{"compound": "MgZn3O4", "space_group": "Pmm2, no. 25", "system": "at p = 10 GPa", "method": "PBEsol", "volume [Å³ per atom]": 11.1}
{"compound": "InAlAsSb", "space_group": "P3m1, no. 156", "system": "uniaxially strained by -2% along [11-20]", "method": "MACE-MPA-0 (machine-learned potential)", "volume [Å³ per atom]": 29.2}
{"compound": "TaWMo3P5", "space_group": "P3m1, no. 156", "system": "biaxial ε∥ = -0.8%, (10-10) plane", "method": "PBEsol", "volume [Å³ per atom]": 14.3}
{"compound": "Ga2TeSe", "space_group": "P-6m2, no. 187", "system": "at p = 3 GPa", "method": "rVV10", "volume [Å³ per atom]": 26.3}
{"compound": "Pb2AlNbO6", "space_group": "P4/mmm, no. 123", "method": "PET-OMat-S (machine-learned potential)", "volume [Å³ per atom]": 12.7}
{"compound": "CaGa5", "space_group": "F-43m, no. 216", "method": "PET-MAD-S 1.6 (machine-learned potential)", "volume [Å³ per atom]": 19.7}
{"compound": "BST50 (BaSrTi2O6)", "space_group": "R3m, no. 160", "system": "biaxial ε∥ = +1.5%, (0001) plane", "method": "rigid-ion Morse (force field)", "remark": "doubtful", "volume [Å³ per atom]": 12.8}
{"compound": "MgSO", "space_group": "R3m, no. 160", "system": "biaxial ε∥ = +0.8%, (0001) plane", "method": "optB86b-vdW", "volume [Å³ per atom]": 14.7}
{"compound": "K2TaNbO6", "space_group": "P4/mmm, no. 123", "system": "uniaxially strained by +3% along [100]", "method": "LDA", "volume [Å³ per atom]": 12.6}
{"compound": "In4Ga4SSe7", "space_group": "P3m1, no. 156", "method": "LDA", "volume [Å³ per atom]": 25.2}
{"compound": "TiNbCo6", "space_group": "P4/mmm", "method": "SevenNet-0 (machine-learned potential)", "volume [Å³ per atom]": 11.9}
{"compound": "In2Ga2P3Sb", "space_group": "Amm2, no. 38", "method": "r2SCAN", "volume [Å³ per atom]": 25.0}
{"compound": "europium telluride (EuTe)", "space_group": "Fm-3m, no. 225", "system": "uniaxially strained by -1% along [111]", "experiment": "unstrained EuTe (Fm-3m): volume 35.68 Å³/atom (diffraction)", "method": "PET-OMat-S (machine-learned potential)", "volume [Å³ per atom]": 35.1}
{"compound": "Re2AgAl", "space_group": "P4/mmm", "method": "r2SCAN", "volume [Å³ per atom]": 14.9}
{"compound": "NaY2Zn8In", "space_group": "Pmm2, no. 25", "system": "uniaxially strained by +1.6% along [001]", "method": "CHGNet 0.3.0 (machine-learned potential)", "volume [Å³ per atom]": 19.5}
{"compound": "Cs2HgCl4", "space_group": "P21", "system": "+1.6% biaxial strain in the (010) plane", "experiment": "unstrained Cs2HgCl4 (Pnma): volume 35.76 Å³/atom (295 K, diffraction)", "method": "PBEsol", "volume [Å³ per atom]": 36.5}